Calculated properties

Stillinger-Weber (force field) gives Cd₇S₅Te₂ in R3m a single-crystal elastic constant C44 of 30.07 GPa, a ν_VRH of 0.258, a longitudinal sound velocity vl (polycrystalline) of 4.304 km s⁻¹, an aggregate shear-wave velocity VS of 2.458 km s⁻¹ and a Debye temperature derived from elastic moduli of 270.5 K. HSE06 gives Ge3Si5 in R3m (-1.6% uniaxial strain along [0001]) a volume per atom of 21 Å³ per atom. r2SCAN gives Ta₃W₂ in R3̄m (remark: without LO-TO splitting) a highest Γ-point phonon frequency of 187 cm^-1. HISS gives BaCaZnTe₃ in Cmcm a volume per atom of 34 Å³ per atom. PBEsol predicts that Ba₃GaO₅ in I4/mcm has an enthalpy of formation of -2.4 eV atom⁻¹. MACE-MPA-0+D3(BJ) (machine-learned potential) predicts that KCoO₂ in P4/nmm (remark: not the ground state) has a volume per atom of 14 Å³ per atom. In the lab, it shows a volume of 14.36 Å³/atom (diffraction). r²SCAN+D3(BJ)-ATM predicts that wurtzite-stannite Cu₂ZnSiS₄ has a calculated band gap of 1.8 eV. In the lab, it shows a band gap of 3.04 eV (orthorhombic, wurtzite-derived). PET-OMAD-S (machine-learned potential) gives Y₃SeS₂ in P3̄m1 a wavenumber of the lowest-lying optical phonon at the Brillouin zone centre (negative if imaginary) of 113.7 cm^-1.